SevenNet-0 (machine-learned potential) run on ScTaC2 (R3m) (remark: without LO-TO splitting) finished: maximum zone-center phonon frequency (no LO-TO splitting) = 595 cm-1
r²SCAN run on Ta2NbMoP4 (Pmm2) finished: lattice parameter along the a axis = 3.271 angstrom, b-axis lattice constant = 6.611 angstrom, c-axis lattice parameter = 5.731 angstrom, density = 9.038 g cm⁻³, mean NN distance = 2.504 angstrom
r²SCAN run on TaTiVN3 (P-6) finished: ρ0 × λ (∥ c) = 14.50 10⁻¹⁶ Ω m²
HSE run on rhombohedral CuLaO3 finished: DOS within ~0.2 eV of EF = 0.196 states/eV per atom
PET-OMAD-S (machine-learned potential) run on rhombohedral intermetallic IrCu5 (R32) finished: atomic volume = 11.9 A^3/atom
DFT-LDA run on InAlAsBi (P2221) finished: Hill-averaged shear modulus GH = 23.58 GPa, E_Hill = 61.42 GPa, Poisson's ratio from the Hill-averaged bulk and shear moduli = 0.302, vL (polycrystal) = 3.709 km/s, isotropic aggregate VS = 1.974 km/s, elastic Debye temperature θD = 213.3 K
DFT-LDA run on rhombohedral scandium tin oxide (Sc2SnO) (R-3m) (remark: doubtful: it includes the strain energy of another functional's geometry) finished: formation enthalpy = -1.98 eV/atom
r²SCAN run on tetragonal intermetallic WMoSn (I4/mmm), biaxial ε∥ = -0.5%, (001) plane (remark: without LO-TO splitting) finished: maximum zone-center phonon frequency (no LO-TO splitting) = 254 cm-1
PET-OMAD-S (machine-learned potential) run on cubic strontium lanthanum selenide (SrLa2Se4) (Fd-3m) finished: elastic stiffness c11 = 30.89 GPa, elastic stiffness c12 = 43.64 GPa, elastic stiffness c44 = 1.62 GPa
MACE-MPA-0 (machine-learned potential) run on rhombohedral potassium scandium chloride (K3ScCl6) (R-3), +1.6% axial strain in the [0001] direction finished: energy relative to the unstrained structure = 0.430 meV atom⁻¹, uniaxial stress (tension positive) = 0.270 GPa
r²SCAN run on tetragonal intermetallic Mg5PdAl (P4/mmm) finished: DOS within ~0.2 eV of EF = 0.316 states/eV per atom
RPA@r²SCAN run on rhombohedral zinc cyanamide (R-3m) finished: formation enthalpy = -0.01 eV/atom
evGW0@r²SCAN run on In5Ga2P5As2 (R3m), at 3 GPa finished: theoretical energy band gap = 1.20 eV
HSE run on orthorhombic tungsten vanadium tantalum carbide (WV2TaC4) (Pmm2) finished: DOS within ~0.2 eV of EF = 0.344 states/eV per atom
HSE run on hexagonal NaBC (P63/mmc) finished: theoretical energy band gap = 1.68 eV
r²SCAN run on rhombohedral Sn3In3Sr2BaH3 (R3) finished: theoretical energy band gap = 0.71 eV
GGA-PBEsol run on hexagonal magnesium molybdenum nitride (MgMoN2) (P63/mmc), +2% axial strain in the [0001] direction finished: energy relative to the unstrained structure = 5.623 meV atom⁻¹, uniaxial stress (tension positive) = 9.863 GPa
HSE run on hexagonal ordered CaSe0.5Te0.5 (P-6m2) finished: theoretical lowest direct bandgap = 3.244 eV
GGA-PBEsol run on tetragonal magnesium palladium phosphide (MgPd5P) (P4/mmm) finished: 300 K lattice-scattering resistivity in the basal plane = 13.97 micro-ohm cm, c-axis resistivity due to electron-phonon scattering at room temperature = 9.385 micro-ohm cm, λe-ph = 0.176, mean free path of electrons at room temperature = 17.06 nm
mBEEF run on monoclinic yttrium silver fluoride (Y2AgF8) (C2/m), using the La2AgF8 cell parameters finished: DOS within ~0.4 eV of EF = 0.226 states/eV per atom
GGA-PBEsol run on rhombohedral Sr2SbI (R-3m) finished: atomic volume = 38.4 A^3/atom
r²SCAN run on hexagonal Ta2SiC (P63/mmc) finished: room-temperature resistivity = 18.6 micro-ohm cm
r²SCAN run on shcherbinaite (vanadium(V) oxide) finished: atomic volume = 12.7 A^3/atom [experiment: volume = 12.65 Å³/atom (diffraction)]
HSE run on tetragonal intermetallic ZrZnBi (I4/mmm) finished: theoretical energy band gap = 0.00 eV